Calculated properties

VWCS (R3m) | LAK | mean atomic volume: 12.8 Å³/atom
rock-salt BaS | PBEsol | mean atomic volume: 31.7 Å³/atom; vs experimental value: volume 32.58 Å³/atom (diffraction)
γ-MoC, at 20 GPa | PBE | mean atomic volume: 9.9 Å³/atom
rock-salt CdS (Fm-3m) | PET-OMAD-S (machine-learned potential) | mean atomic volume: 19.7 Å³/atom; vs experimental value: CdS (F-43m): volume 24.81 Å³/atom (diffraction)
wurtzite ZnO | WC | mean atomic volume: 11.7 Å³/atom; vs experimental value: volume 11.90 Å³/atom (293 K, diffraction)
β-MgPd3 (Pm-3m) | PET-OMat-S (machine-learned potential) | mean atomic volume: 15.6 Å³/atom
wurtzite InN (P63mc), -1.2% biaxial strain in the (0001) plane | GFN1-xTB (tight binding) | mean atomic volume: 17.2 Å³/atom; vs experimental value: unstrained InN (P63mc): volume 15.39 Å³/atom (diffraction)
Cu3Au-type Pt3In | PBEsol | mean atomic volume: 15.9 Å³/atom; vs experimental value: volume 15.86 Å³/atom (diffraction)
KZnP (P-6m2) | PET-MAD-S 1.6 (machine-learned potential) | mean atomic volume: 24.1 Å³/atom; vs experimental value: KZnP (P63/mmc): volume 24.48 Å³/atom (diffraction)
YP (Fm-3m) | MS2 | mean atomic volume: 22.8 Å³/atom; vs experimental value: volume 22.57 Å³/atom (diffraction)
antifluorite Na2S (Fm-3m), -1% biaxial strain in the (001) plane | PBEsol | mean atomic volume: 22.5 Å³/atom; vs experimental value: unstrained Na2S (Fm-3m): volume 23.39 Å³/atom (diffraction)
BaAlSiH (P3m1), -0.8% uniaxial strain along [0001] | PBEsol | mean atomic volume: 20.2 Å³/atom
Cu3Au-type TiIr3 | PET-OMAD-S (machine-learned potential) | mean atomic volume: 14.1 Å³/atom; vs experimental value: volume 14.36 Å³/atom (diffraction)
perovskite-type LaRh3B | PBEsol | mean atomic volume: 15.1 Å³/atom; vs experimental value: volume 15.27 Å³/atom (diffraction)
GaBP2 (P-4m2), +2% biaxial strain in the (001) plane | SevenNet-l3i5 (machine-learned potential) | mean atomic volume: 15.3 Å³/atom
rock-salt LaP | r²SCAN | mean atomic volume: 28.0 Å³/atom; vs experimental value: volume 27.34 Å³/atom (diffraction)